| Compound | Symmetry | System | Functional | Lattice constant a [Å] | Lattice constant c [Å] | Density [g/cm³] | Mean distance to the nearest neighbour [Å] | Shortest distance from B to its first shell of neighbours [Å] | Longest distance from B to its first shell of neighbours [Å] | observed |
|---|---|---|---|---|---|---|---|---|---|---|
| B6P | R-3m | external pressure of 4.5 GPa | PBE | 5.953 | 11.75 | 2.647 | 1.755 | 1.724 | 1.902 | B6P (rhombohedral, R-3m) at ambient pressure: a = 5.992, c = 11.861 Å (ceramic, hexagonal setting, powder X-ray diffraction); B6P (boron carbide type, R-3m) at ambient pressure: density 2.597 g/cm³ (300 K, X-ray) |